DFT results

Crystal; Symmetry; System; Method; Remark; Theoretical lowest direct band-gap energy E_dir [eV]; experiment
NbMnCoAl; F4̄3m; (001) biaxial strain, ε = -1%; PBEsol0; doubtful: the step to a band edge, which was taken from another method's bands, may not hold here; 1.827; -
ordered W₀.₅Mo₀.₅Te₂; P6̄m2; (0001) biaxial strain, ε = -0.75%; optB88-vdW; -; 0.985; -
InGa₂BN₄; P3m1; -; GW (G₀W₀@PBE); -; 1.716; -
zinc metatitanate; C2/m; -; HSE06; -; 5.285; ZnTiO3 (R-3): band gap = 3.06 eV
ordered Mo₀.₅W₀.₅Se₂; P3̄m1; uniaxial [112̄0] strain of +2.4%; PBE; -; 1.232; unstrained Mo0.5W0.5Se2 (alloy, P63/mmc): smallest direct gap = 1.6 eV (80 K, reflectance)
GeSnO4; P21/c; +0.8% biaxial strain in the (001) plane; HSE06@PBE; -; 2.393; -
ordered Ta₁.₅Nb₀.₅O₅; Pm; at a pressure of 15 GPa; HSE06@PBE; -; 4.576; -
ordered Zr₀.₇₅Hf₀.₂₅O₂; P4̄m2; -; GW (G₀W₀@PBE); -; 5.711; -